DFT results

| formula | symmetry | system | functional | volume [A^3/atom] | expt. |
|---|---|---|---|---|---|
| diamond-cubic germanium | No. 227 | - | PET-OMat-S (machine-learned potential) | 24 | volume = 22.63 Å³/atom (298 K, diffraction) |
| Cd₆S₅Se | No. 156 | - | PW91 | 26 | - |
| BiAlO₃ | No. 167 | - | DFT-PBE | 11 | - |
| ordered Mg₀.₅Cd₀.₂₅Zn₀.₂₅S | No. 123 | - | DFT-r2SCAN | 18 | - |
| ordered GaSb₀.₂₅As₀.₇₅ | No. 156 | - | DFT-PBEsol | 24 | - |
| TaRuSi | No. 46 | under biaxial strain of -1% in the (001) plane | SevenNet-0 (machine-learned potential) | 15 | - |
| SrCd₂Ge₂ | No. 139 | - | SevenNet-l3i5 (machine-learned potential) | 25 | volume = 24.18 Å³/atom (diffraction) |
| Sr₃ZrTi₂O₉ | No. 123 | under biaxial strain of -3% in the (001) plane | DFT-PBE | 13 | - |
| Cd₂ZnSTe₂ | No. 44 | under biaxial strain of +2% in the (001) plane | DFT (LDA) | 28 | - |
| In2GaAlAs4 | Pm | - | DFT-PBE | 27 | - |
| NaZnHCl₂ | No. 47 | under 5 GPa | MACE-MPA-0 (machine-learned potential) | 16 | - |
| ordered Ga₀.₅Al₀.₅As | No. 156 | - | DFT-r2SCAN | 23 | - |